Computed values

Calculations on AlGaAsSb (space group R3m) (on the lattice of GaAlPSb) with r²SCAN (remark: without LO-TO splitting) yield a highest optical phonon frequency at Γ of 351 cm-1.

Calculations on CsLiS (space group P63/mmc) with PBEsol (remark: without LO-TO splitting) yield a highest optical phonon frequency at Γ of 355 cm-1.

With PBEsol, we obtain for Al₂ScYO₆ (space group I4̄2m) (remark: without LO-TO splitting) a highest optical phonon frequency at Γ of 816 cm-1.

With r²SCAN, we obtain for CoMn (space group P6̄m2) (remark: without LO-TO splitting) a highest optical phonon frequency at Γ of 318 cm-1.

With PET-OMat-S (machine-learned potential), we obtain for Al₂CoO₄ spinel (remark: without LO-TO splitting) a highest optical phonon frequency at Γ of 744 cm-1. When it is measured, the highest zone-centre phonon is 755 cm⁻¹ (single crystal, Raman).

Calculations on MgCoAu (space group Amm2) with EAM (force field) (remark: doubtful: it relaxed to a cell whose proportions differ from the given one's by over 8%; without LO-TO splitting) yield a highest optical phonon frequency at Γ of 394 cm-1.

With rVV10, we obtain for GeBi₂Sb₂S₇ (space group P3m1) (remark: without LO-TO splitting) a highest optical phonon frequency at Γ of 263 cm-1.

With r²SCAN+D3(BJ), we obtain for AsI₃ (space group R3̄) (at 1 GPa) (remark: without LO-TO splitting) a highest optical phonon frequency at Γ of 205 cm-1. When AsI3 (R-3) at ambient pressure is measured, the highest zone-centre phonon is 216 cm⁻¹ (solid-state vibrational spectra).

With PBEsol, we obtain for SiGe (space group P6̄m2) (+1% uniaxial strain along [11-20]) (remark: without LO-TO splitting) a highest optical phonon frequency at Γ of 461 cm-1. As measured, Si0.5Ge0.5 (diamond-type random alloy, Fd-3m) has a highest zone-centre phonon of 490 cm⁻¹ (film, 300 K, Raman scattering).

With Stillinger-Weber (force field), we obtain for ZnCdS₂ (space group R3m) (remark: without LO-TO splitting) a highest optical phonon frequency at Γ of 448 cm-1.

With SevenNet-0 (machine-learned potential), we obtain for Sr2ScTaO6 (space group P4/mmm) (remark: without LO-TO splitting) a highest optical phonon frequency at Γ of 772 cm-1.

With PET-OMAD-S+D3(BJ) (machine-learned potential), we obtain for Sc₂YN₃ (space group P3̄m1) (-0.8% uniaxial strain along [1-100]) (remark: without LO-TO splitting) a highest optical phonon frequency at Γ of 655 cm-1.

With r²SCAN, we obtain for SiGe₇ (space group P3m1) (remark: without LO-TO splitting) a highest optical phonon frequency at Γ of 402 cm-1.

With PBE+D3(BJ), we obtain for AsSbSe₃ (space group R3m) (remark: without LO-TO splitting) a highest optical phonon frequency at Γ of 226 cm-1.

With PBE+D3(BJ), we obtain for Ga₂SeS (space group P6̄m2) (remark: without LO-TO splitting) a highest optical phonon frequency at Γ of 341 cm-1. Measurements on GaSe0.5S0.5 (alloy, layered hexagonal, P63/mmc) find a highest zone-centre phonon of 340 cm⁻¹ (Raman spectroscopy).

With PET-OMat-S+D3(BJ) (machine-learned potential), we obtain for ZnMgO₂ (space group P3m1) (+2.4% biaxial strain in the (0001) plane, other dimensions held) (remark: without LO-TO splitting) a highest optical phonon frequency at Γ of 498 cm-1.

Calculations on Ga₂Cu₃Ag₃ (space group P6̄m2) with MACE-MPA-0 (machine-learned potential) (remark: without LO-TO splitting) yield a highest optical phonon frequency at Γ of 195 cm-1.

With PBE, we obtain for MgPbSe₂ (space group P3m1) (remark: without LO-TO splitting) a highest optical phonon frequency at Γ of 254 cm-1.

Calculations on ZnBeS₂ (space group P3m1) with PBEsol (remark: without LO-TO splitting) yield a highest optical phonon frequency at Γ of 565 cm-1.

With PET-OMat-S (machine-learned potential), we obtain for CoFeB₂ (space group Imma) (remark: without LO-TO splitting) a highest optical phonon frequency at Γ of 736 cm-1.

With PET-OMat-S (machine-learned potential), we obtain for Ru₅Nb₂Ta₃ (space group P2/m) (remark: without LO-TO splitting) a highest optical phonon frequency at Γ of 231 cm-1.

Calculations on WTiHfN₃ (space group P3m1) with PET-MAD-S 1.6 (machine-learned potential) (remark: doubtful: it relaxed to a cell whose proportions differ from the given one's by over 8%; without LO-TO splitting) yield a highest optical phonon frequency at Γ of 580 cm-1.

With MACE-MPA-0 (machine-learned potential), we obtain for an ultrathin sheet of NbTeSe (remark: without LO-TO splitting) a highest optical phonon frequency at Γ of 276 cm-1.

Calculations on VHfO₄ (space group P4̄m2) with MACE-MPA-0 (machine-learned potential) (remark: without LO-TO splitting) yield a highest optical phonon frequency at Γ of 638 cm-1.